With AM05, we obtain for PbPd2Mn (Fm-3m) (+2.4% biaxial strain in the (001) plane) (remark: without LO-TO splitting) an ω_max(Γ) of 170 cm^-1.
With PET-MAD-S 1.6 (machine-learned potential), we obtain for NbAs (I41md) (remark: without LO-TO splitting) an ω_max(Γ) of 270 cm^-1. As measured, NbAs (I41md) has a highest zone-centre phonon of 275 cm⁻¹ (body-centred tetragonal, non-centrosymmetric (C4v), single crystal, 300 K, Raman spectroscopy).
Calculations on InGaBaS4 (P4/nbm) with SevenNet-0 (machine-learned potential) (remark: without LO-TO splitting) yield an ω_max(Γ) of 339 cm^-1.
Calculations on CaYCuZn (F-43m) with DFT (r2SCAN) (remark: without LO-TO splitting) yield an ω_max(Γ) of 205 cm^-1.
With PET-OMAD-S (machine-learned potential), we obtain for TiHf5S6 (P-62m) (+2% biaxial strain in the (0001) plane, other dimensions held) (remark: without LO-TO splitting) an ω_max(Γ) of 349 cm^-1.
Calculations on PdTl2Cl3Br (Amm2) (+1.6% uniaxial strain along [001], other dimensions held) with DFT (PBEsol) (remark: without LO-TO splitting) yield an ω_max(Γ) of 327 cm^-1.
With DFT (r2SCAN), we obtain for SrAl4O7 (C2/c) (remark: without LO-TO splitting) an ω_max(Γ) of 963 cm^-1.
With hybrid DFT (HSE06), we obtain for CuNiRuNb (Pmmm) (remark: without LO-TO splitting) an ω_max(Γ) of 259 cm^-1.